Computed values

Cs4NaPu3O12 in I4/m was studied in r2SCAN+U, where its magnitude of CQ(Na) equals 0.827 MHz and its highest zero-field quadrupole resonance frequency of the Na nuclei equals 0.414 MHz. RbK3ZnSb2 in #194 was studied in r2SCAN+rVV10, where its magnitude of CQ(Zn) equals 43.5 MHz, its highest zero-field quadrupole resonance frequency of the Zn nuclei equals 13.0 MHz, its EFG Vzz (Sb) equals 9.81 ×10²¹ V/m², its η of the EFG at Sb equals 0.00, its magnitude of CQ(Sb) equals 129 MHz and its highest zero-field quadrupole resonance frequency of the Sb nuclei equals 38.6 MHz. HfCrSi in #129 was studied in DFT-r2SCAN, where its magnitude of CQ(Cr) equals 2.95 MHz, its highest zero-field quadrupole resonance frequency of the Cr nuclei equals 1.48 MHz, its EFG Vzz (Si) equals 0.28 ×10²¹ V/m² and its η of the EFG at Si equals 0.00. Within DFT-r2SCAN, Cs2NaRhH6 in P-3m1 is found to have a magnitude of CQ(H) of 0.067 MHz and a highest zero-field quadrupole resonance frequency of the H nuclei of 0.053 MHz. Within DFT-r2SCAN, diopside (CaMgSi2O6) in C2/c is found to have a magnitude of CQ(Mg) of 1.66 MHz, a highest zero-field quadrupole resonance frequency of the Mg nuclei of 0.450 MHz, an EFG Vzz (Si) of -4.79 ×10²¹ V/m² and a η of the EFG at Si of 0.48. In the lab, it shows a quadrupole coupling of 2.1 MHz (for Mg, for ²⁵Mg, by magic-angle-spinning NMR, on a powder). LaMgAu4In2 in #166 was studied in DFT-r2SCAN, where its magnitude of CQ(Mg) equals 4.65 MHz, its highest zero-field quadrupole resonance frequency of the Mg nuclei equals 1.40 MHz, its EFG Vzz (In) equals 1.95 ×10²¹ V/m², its η of the EFG at In equals 0.00, its magnitude of CQ(In) equals 36.4 MHz and its highest zero-field quadrupole resonance frequency of the In nuclei equals 6.07 MHz. Within DFT-r2SCAN, stannite Cu2BeSnS4 is found to have a magnitude of CQ(Be) of 0.014 MHz, a highest zero-field quadrupole resonance frequency of the Be nuclei of 0.007 MHz, an EFG Vzz (Sn) of 5.89 ×10²¹ V/m², a η of the EFG at Sn of 0.00, an EFG Vzz (S) of 11.8 ×10²¹ V/m² and a η of the EFG at S of 0.34. Within DFT-r2SCAN, La2Pd6As in C2/m is found to have a magnitude of CQ(As) of 19.4 MHz and a highest zero-field quadrupole resonance frequency of the As nuclei of 9.80 MHz. Within r2SCAN+rVV10, Fr4OBr2 in #139 is found to have a magnitude of CQ(Br) of 22.8 MHz and a highest zero-field quadrupole resonance frequency of the Br nuclei of 11.4 MHz. Within r2SCAN+rVV10, K5CaTaP4 in #9 is found to have a magnitude of CQ(Ta) of 312 MHz and a highest zero-field quadrupole resonance frequency of the Ta nuclei of 61.5 MHz. TiTaGaC in #186 was studied in DFT-r2SCAN, where its magnitude of CQ(Ta) equals 618 MHz, its highest zero-field quadrupole resonance frequency of the Ta nuclei equals 133 MHz, its EFG Vzz (Ga) equals -14.2 ×10²¹ V/m², its η of the EFG at Ga equals 0.00, its magnitude of CQ(Ga) equals 58.7 MHz and its highest zero-field quadrupole resonance frequency of the Ga nuclei equals 29.4 MHz. Within DFT-r2SCAN, NbPd9In2 in #123 is found to have a magnitude of CQ(In) of 13.9 MHz and a highest zero-field quadrupole resonance frequency of the In nuclei of 2.32 MHz. Rb2Na2BaSb2 in R-3m was studied in r2SCAN+rVV10, where its magnitude of CQ(Na) equals 2.42 MHz, its highest zero-field quadrupole resonance frequency of the Na nuclei equals 1.21 MHz, its EFG Vzz (Ba) equals 4.71 ×10²¹ V/m², its η of the EFG at Ba equals 0.00, its magnitude of CQ(Ba) equals 26.9 MHz and its highest zero-field quadrupole resonance frequency of the Ba nuclei equals 13.4 MHz. Within DFT-r2SCAN, CaMgSn in #62 is found to have a magnitude of CQ(Mg) of 2.13 MHz, a highest zero-field quadrupole resonance frequency of the Mg nuclei of 0.604 MHz, an EFG Vzz (Sn) of 7.63 ×10²¹ V/m² and a η of the EFG at Sn of 0.23. Ge2As2Se5 in P-3m1 was studied in r2SCAN+rVV10, where its magnitude of CQ(As) equals 11.8 MHz and its highest zero-field quadrupole resonance frequency of the As nuclei equals 5.90 MHz. Within DFT-r2SCAN, LaAu2ZnGa2 in P-3m1 is found to have a magnitude of CQ(Zn) of 1.59 MHz, a highest zero-field quadrupole resonance frequency of the Zn nuclei of 0.478 MHz, an EFG Vzz (Ga) of 3.25 ×10²¹ V/m², a η of the EFG at Ga of 0.00, a magnitude of CQ(Ga) of 13.5 MHz and a highest zero-field quadrupole resonance frequency of the Ga nuclei of 6.73 MHz. Within r2SCAN+rVV10, Cs4Rb3NaCl8 in #166 is found to have a magnitude of CQ(Na) of 0.268 MHz and a highest zero-field quadrupole resonance frequency of the Na nuclei of 0.134 MHz. Within DFT-r2SCAN, CaLaPd2Al4 in #38 is found to have a magnitude of CQ(La) of 65.6 MHz and a highest zero-field quadrupole resonance frequency of the La nuclei of 13.3 MHz. Within r2SCAN+rVV10, Cs2CaCdBr6 in P-3m1 is found to have a magnitude of CQ(Br) of 91.2 MHz and a highest zero-field quadrupole resonance frequency of the Br nuclei of 47.8 MHz. ScHfCo in #12 was studied in DFT-r2SCAN, where its magnitude of CQ(Hf) equals 665 MHz, its highest zero-field quadrupole resonance frequency of the Hf nuclei equals 141 MHz, its EFG Vzz (Co) equals -4.82 ×10²¹ V/m², its η of the EFG at Co equals 0.75, its magnitude of CQ(Co) equals 49.0 MHz and its highest zero-field quadrupole resonance frequency of the Co nuclei equals 9.87 MHz. Mg3MnCl8 in #166 was studied in r2SCAN+U+rVV10, where its magnitude of CQ(Mn) equals 7.45 MHz and its highest zero-field quadrupole resonance frequency of the Mn nuclei equals 2.23 MHz. Within DFT-r2SCAN, LaPt2Cu in #166 is found to have a magnitude of CQ(Cu) of 25.2 MHz and a highest zero-field quadrupole resonance frequency of the Cu nuclei of 12.6 MHz. Within DFT-r2SCAN, Ba3Mg2Cu2P4 in #164 is found to have a magnitude of CQ(Cu) of 63.0 MHz and a highest zero-field quadrupole resonance frequency of the Cu nuclei of 31.5 MHz. Within r2SCAN+rVV10, Sr4As2O in I4/mmm is found to have a magnitude of CQ(O) of 2.88 MHz and a highest zero-field quadrupole resonance frequency of the O nuclei of 0.864 MHz. Zr2Ir2Ga in #71 was studied in DFT-r2SCAN, where its magnitude of CQ(Ga) equals 56.7 MHz and its highest zero-field quadrupole resonance frequency of the Ga nuclei equals 30.5 MHz. Within DFT-r2SCAN, BaRuZn3 in Imma is found to have a magnitude of CQ(Ru) of 44.8 MHz and a highest zero-field quadrupole resonance frequency of the Ru nuclei of 13.4 MHz. GdZrSb in #139 was studied in r2SCAN+rVV10, where its magnitude of CQ(Zr) equals 0.560 MHz, its highest zero-field quadrupole resonance frequency of the Zr nuclei equals 0.153 MHz, its EFG Vzz (Sb) equals 2.24 ×10²¹ V/m², its η of the EFG at Sb equals 0.00, its magnitude of CQ(Sb) equals 29.4 MHz and its highest zero-field quadrupole resonance frequency of the Sb nuclei equals 8.81 MHz. Within r2SCAN+rVV10, Bi2O2ICl in P4mm is found to have a magnitude of CQ(I) of 52.4 MHz, a highest zero-field quadrupole resonance frequency of the I nuclei of 15.7 MHz, an EFG Vzz (Cl) of -4.91 ×10²¹ V/m², a η of the EFG at Cl of 0.00, a magnitude of CQ(Cl) of 9.69 MHz and a highest zero-field quadrupole resonance frequency of the Cl nuclei of 4.85 MHz. Mg2Ga4Al in #139 was studied in DFT-r2SCAN, where its magnitude of CQ(Ga) equals 14.4 MHz, its highest zero-field quadrupole resonance frequency of the Ga nuclei equals 7.81 MHz, its EFG Vzz (Al) equals 1.12 ×10²¹ V/m², its η of the EFG at Al equals 0.00, its magnitude of CQ(Al) equals 3.98 MHz and its highest zero-field quadrupole resonance frequency of the Al nuclei equals 1.19 MHz. KLiAgCl3 in #11 was studied in r2SCAN+rVV10, where its magnitude of CQ(Li) equals 0.036 MHz, its highest zero-field quadrupole resonance frequency of the Li nuclei equals 0.018 MHz, its EFG Vzz (Ag) equals 3.79 ×10²¹ V/m² and its η of the EFG at Ag equals 0.18. defect stannite ZnIn2Se4 in I-42m was studied in r2SCAN+rVV10, where its magnitude of CQ(In) equals 21.7 MHz, its highest zero-field quadrupole resonance frequency of the In nuclei equals 3.62 MHz, its EFG Vzz (Se) equals -17.5 ×10²¹ V/m² and its η of the EFG at Se equals 0.37. Within r2SCAN+rVV10, Ba2Br3Cl in #115 is found to have a magnitude of CQ(Cl) of 0.620 MHz and a highest zero-field quadrupole resonance frequency of the Cl nuclei of 0.310 MHz.